{"formula": "bcc Rb", "observed": "plasma energy = 3.65 eV (from optical plasma edge, core polarisation neglected)", "xc": "DFT (PBE)", "DOS within ~0.2 eV of EF [states/eV per atom]": 0.892, "mean Fermi speed [10⁵ m/s]": 7.304, "polarization-averaged intraband plasma energy [eV]": 3.801, "product of resistivity and electron mean free path, averaged over directions [10⁻¹⁶ Ω m²]": 24.86}
{"formula": "fluorite CdF2", "sg": "Fm-3m", "observed": "a = 5.39 Å (cF12), density = 6.382 g/cm³ (293 K, given as specific gravity)", "xc": "DFT (PBEsol)", "lattice parameter a [Å]": 5.396, "D_calc [g cm⁻³]": 6.358, "mean nearest-neighbour distance [Å]": 2.337}
{"formula": "GaN", "case": "at the lattice parameters of AlN", "observed": "unstrained GaN (P63mc): band gap = 3.39 eV (300 K)", "xc": "DFT-LDA", "computed minimum direct energy gap [eV]": 2.468}
{"formula": "rutile SnO2", "sg": "P42/mnm", "observed": "volume = 11.92 Å³/atom (diffraction)", "xc": "DFT (PBE)", "mean atomic volume [Å^3/atom]": 12}
{"formula": "ZnCaSrN2", "sg": "#63", "xc": "DFT-LDA", "mean atomic volume [Å^3/atom]": 17}
{"formula": "rutile GeO2", "case": "under 8 GPa pressure", "observed": "GeO2 (P42/mnm) at ambient pressure: C11 = 337.2 GPa (single crystal, ultrasonics); GeO2 (rutile structure, P42/mnm) at ambient pressure: C12 = 188.2 GPa (298 K); GeO2 (tetragonal, P42/mnm) at ambient pressure: shear modulus = 150 GPa, Young's modulus = 378 GPa", "xc": "DFT (PBEsol)", "hole effective mass mh* harmonically averaged over directions [m0]": 1.224, "polycrystalline shear modulus in the Voigt-Reuss-Hill approximation [GPa]": 138.7, "polycrystalline Young's modulus (Hill) [GPa]": 355.8, "c11 [GPa]": 337.3, "c12 [GPa]": 230.4}
{"formula": "MoGe", "sg": "#187", "xc": "DFT (PBEsol)", "(ρλ)_ab [10⁻¹⁶ Ω m²]": 24.23, "product of resistivity and electron mean free path along the c direction [10⁻¹⁶ Ω m²]": 13.29}
{"formula": "AlRh3Y", "sg": "#221", "xc": "DFT (PBEsol)", "frequency of the lowest Γ-point optical mode (negative values denote imaginary frequencies) [cm^-1]": -106.4}
{"formula": "antifluorite Mg2Si", "observed": "volume = 21.22 Å³/atom (diffraction)", "xc": "PET-OMAD-S (machine-learned potential)", "mean atomic volume [Å^3/atom]": 21}
{"formula": "AlB2-type HfB2", "sg": "P6/mmm", "case": "at 10 GPa", "observed": "HfB2 (P6/mmm) at ambient pressure: volume = 9.90 Å³/atom (diffraction)", "xc": "PET-OMAD-S (machine-learned potential)", "mean atomic volume [Å^3/atom]": 9}
{"formula": "PbBa3Se4", "sg": "#221", "xc": "WC", "remark": "doubtful: it includes the strain energy of another functional's geometry", "enthalpy of mixing ΔH_mix from the Fm-3m end members BaSe and PbSe [meV/atom]": 21.11}
{"formula": "ZnO", "case": "(0001) biaxial strain, ε∥ = +1.6%, ε⊥ = 0", "observed": "unstrained ZnO (wurtzite, P63mc): hole mass = 0.59 m_e (single value)", "xc": "GLLB-SC", "hole effective mass mh* harmonically averaged over directions [m0]": 0.625}
{"formula": "NaK3F4", "sg": "#221", "xc": "DFT (PBEsol)", "mean atomic volume [Å^3/atom]": 17}
{"formula": "AlN", "case": "(0001) biaxial strain, ε∥ = +4.5%, ε⊥ = 0", "xc": "DFT (PBEsol)", "mean nearest-neighbour distance [Å]": 1.937, "shortest center-to-vertex distance in the Al coordination polyhedron [Å]": 1.937, "distance from aluminum to the furthest atom in its first coordination sphere [Å]": 1.960}
{"formula": "hexagonal La2O2S", "sg": "P-3m1", "case": "+2.4% biaxial strain in the (0001) plane, other dimensions held", "xc": "HSE06@PBE", "computed electronic band gap [eV]": 4.4}
{"formula": "K2Pt", "sg": "#225", "xc": "DFT (PBEsol)", "mean atomic volume [Å^3/atom]": 35}
{"formula": "ZnLa", "sg": "#221", "case": "under 6 GPa pressure", "xc": "DFT (PBEsol)", "DOS within ~0.2 eV of EF [states/eV per atom]": 0.926, "mean Fermi speed [10⁵ m/s]": 4.864, "polycrystalline shear modulus in the Voigt-Reuss-Hill approximation [GPa]": 28.67, "polycrystalline Young's modulus (Hill) [GPa]": 76.40, "c11 [GPa]": 92.02, "c12 [GPa]": 67.85}
{"formula": "Ni2B", "sg": "#140", "observed": "volume = 8.82 Å³/atom (diffraction)", "xc": "DFT (PBEsol)", "mean atomic volume [Å^3/atom]": 8}
{"formula": "VHf2N3", "sg": "#164", "xc": "PET-OMAD-S (machine-learned potential)", "frequency of the lowest Γ-point optical mode (negative values denote imaginary frequencies) [cm^-1]": 107.0}
{"formula": "PdCu2H2", "sg": "#139", "case": "at the lattice parameters of Li2PdH2", "xc": "AM05", "DOS within ~0.2 eV of EF [states/eV per atom]": 0.250}
{"formula": "rock-salt NaBr", "sg": "#225", "observed": "band gap = 7.7 eV (single crystal)", "xc": "HSE06@PBE", "computed electronic band gap [eV]": 5.3}
{"formula": "2H-SiC", "case": "[0001]–[11-20] shear strain: +1.5%", "observed": "unstrained SiC (3-layer polytype, F-43m): highest zone-centre phonon = 795 cm⁻¹ (Raman)", "xc": "DFT (PBEsol)", "remark": "without LO-TO splitting", "ω_max(Γ) [cm^-1]": 827}
{"formula": "AlGa2NAs2", "sg": "#119", "xc": "DFT (PBEsol)", "c44 [GPa]": 54.88, "ν (Hill average)": 0.282, "empirically estimated Vickers hardness [GPa]": 6.972, "polycrystalline longitudinal elastic wave velocity vl [km/s]": 5.535, "shear sound speed (polycrystalline) [km/s]": 3.049, "θD^el [K]": 383.2}
{"formula": "Ta2VN3", "sg": "P-6", "xc": "DFT (PBEsol)", "remark": "doubtful", "DOS within ~0.2 eV of EF [states/eV per atom]": 0.186}